Computed values

| compound | symmetry | system | experimental value | method | remark | result |
|---|---|---|---|---|---|---|
| Mg2ZrPbO6 | R3 | +1% biaxial strain in the (0001) plane | - | MACE-MPA-0+D3(BJ) (machine-learned potential) | - | atomic volume 12.2 Å3/atom |
| Cd6OTe5 | P3m1 | - | - | r²SCAN | - | effective mass of electrons 0.09 m_e |
| IrHf2Si2 | P4/mbm | - | - | GGA-PBEsol | without LO-TO splitting | highest phonon wavenumber at q = 0 (without LO–TO splitting) 475 1/cm |
| FePt3 | R-3m | on the lattice of MoPt3 | - | GGA-PBEsol | - | electronic density of states near the Fermi level (within about 0.2 eV) 1.016 states/eV per atom; average band velocity magnitude at E_F 4.273 10⁵ m/s; spin polarization around the Fermi energy -3.05 %; shear modulus (VRH average) 70.71 GPa; Young's modulus (Voigt–Reuss–Hill average) 189.5 GPa; C11 348.3 GPa |
| WRh2Co | Ama2 | - | - | GGA-PBEsol | - | electronic density of states near the Fermi level (within about 0.2 eV) 0.714 states/eV per atom; spin polarization around the Fermi energy 1.77 %; maximum atom-resolved spin moment 0.607 μ_B |
| WCrZr10 | P-1 | - | - | GGA-PBEsol | - | electronic density of states near the Fermi level (within about 0.4 eV) 1.357 states/eV per atom |
| C10H8Cl2CuI2N2 | P-1 | +0.5% uniaxial strain along [100] | - | PBEsol+DMFT | - | largest long-lived d-shell local moment in the paramagnetic state 0.711 μ_B; largest instantaneous d-electron local moment 0.861 μ_B |
| HfOI2 | R3m | at 0.5 GPa | - | HSE06+D3 | - | calculated bandgap energy 1.83 eV |
| LaY3Hf4O14 | R-3m | - | - | HSE | - | calculated minimum vertical band gap 5.224 eV |
| MoZrHfSe6 | P312 | - | - | OFR2 | doubtful: it includes the strain energy of another functional's geometry | ΔH_f -1.07 eV/atom |
| C12H8N2O4 | P-1 | - | - | DD-RSH-CAM | - | calculated minimum vertical band gap 4.953 eV |
| CoPt3Ni3 | Imm2 | - | - | GGA-PBEsol | - | atomic volume 12.6 Å3/atom |
| Cu3Bi | I4/mmm | - | - | PET-OMat-S (machine-learned potential) | - | ΔH_f 0.25 eV/atom |
| Nb2W2CN2 | Imm2 | - | - | r²SCAN | - | electronic density of states near the Fermi level (within about 0.2 eV) 0.330 states/eV per atom |
| ZrNbPt2Pd4 | P4/mmm | - | - | TPSS | doubtful: it includes the strain energy of another functional's geometry | ΔH_f -0.64 eV/atom |
| Ga2CoRh4Mg | P4/mmm | +1.2% shear strain between [001] and [110] | - | HSE | - | electronic density of states near the Fermi level (within about 0.2 eV) 0.290 states/eV per atom; spin polarization around the Fermi energy -12.30 %; maximum atom-resolved spin moment 2.472 μ_B |
| C4Cl3CoO4Pb | R3 | - | - | LDA+U | - | C33 31.31 GPa; C44 5.98 GPa; ν_VRH 0.344 |
| Nb5Se4 | I4/m | +0.75% shear strain between [001] and [100] | - | r²SCAN | - | electronic density of states near the Fermi level (within about 0.2 eV) 0.515 states/eV per atom; strain energy 0.253 meV atom⁻¹; σ_shear 0.565 GPa |
| lanthanum gallate (LaGaO3) | Imma | - | LaGaO3 (Pnma): volume = 11.74 Å³/atom (diffraction) | SevenNet-0+D3(BJ) (machine-learned potential) | - | atomic volume 11.9 Å3/atom |
| Ni4Ru3FeTa4Mg4 | P-43m | - | - | DFT-LDA | - | calculated bandgap energy 0.00 eV |
| CrAs2Se6 | R3 | - | - | PBEsol+DMFT | - | calculated bandgap energy 0.00 eV |
| InCu2BSe4 | Aem2 | - | - | r²SCAN | - | atomic volume 20.7 Å3/atom |
| PdPt2Ta | Pmmn | - | - | PBEsol+DMFT | - | largest long-lived d-shell local moment in the paramagnetic state 0.020 μ_B; largest instantaneous d-electron local moment 0.787 μ_B; mass enhancement factor 1.011 |
| Zn2Ga2S5 | P63/mmc | - | - | r2SCAN+rVV10 | - | calculated bandgap energy 1.40 eV |